Computed values

Formula & Symmetry & Case & Method & Remark & Result & expt. \\
\hline
InAlSb$_{2}$ & P3m1, No. 156 & constrained to the GaAlSb$_{2}$ lattice & r2SCAN & - & lowest optical phonon at the zone centre (negative if imaginary) 27.02 cm⁻¹ & - \\
MnAu & Pm$\bar{3}$m, No. 221 & constrained to the MnZn lattice & PBE & - & bulk modulus 288 GPa & - \\
Mg$_{2}$CdHgTe$_{4}$ & Cm, No. 8 & (001) in-plane biaxial strain of +0.75% & PBEsol & - & hole mass (harmonic mean over directions) 0.221 m_e; energy relative to the unstrained cell 0.541 meV/atom; mean in-plane stress, positive in tension 0.356 GPa & - \\
SnCdSTe & R3m & - & LDA & - & energy of formation -0.42 eV per atom & - \\
EuMg$_{2}$Bi$_{2}$ & P$\bar{3}$m1, No. 164 & (0001) in-plane biaxial strain of +2.4% & PBEsol & - & lattice constant a 4.880 Å; lattice constant c 7.500 Å; density 6.640 g/cm³; mean distance to the nearest neighbour 3.039 Å; shortest distance from Bi to its first shell of neighbours 2.962 Å; longest distance from Bi to its first shell of neighbours 3.346 Å & unstrained EuMg2Bi2 (P-3m1): a = 4.77, c = 7.846 Å (single crystal, single-crystal X-ray diffraction at 200 K) \\
Cd$_{2}$Zn$_{3}$SeTe$_{4}$ & Imm2, No. 44 & - & Stillinger-Weber (force field) & - & volume 29.3 Å³ per atom & - \\
PbZnSSe & R3m & - & PBEsol & - & density of states within about 0.2 eV of the Fermi level 0.036 states/eV per atom & - \\
Bi$_{2}$FeAlO$_{6}$ & R3, No. 146 & - & MACE-MPA-0 (machine-learned potential) & not the ground state; without LO-TO splitting & top optical phonon 616 cm⁻¹ & - \\